{"compound": "rock-salt CaO", "space_group": "Fm-3m", "lab value": "smallest direct gap 7.08 eV (assigned to Γ though others put the least direct gap at X, at an unstated temperature)", "method": "QSGW", "calculated direct band gap [eV]": 7.900}
{"compound": "AuPdCo6In4", "space_group": "P3m1", "method": "r2SCAN meta-GGA", "density of states within about 0.4 eV of the Fermi energy [states/eV per atom]": 0.568, "near-EF spin polarization [%]": -48.13, "maximum atom-resolved spin moment [μB]": 2.189}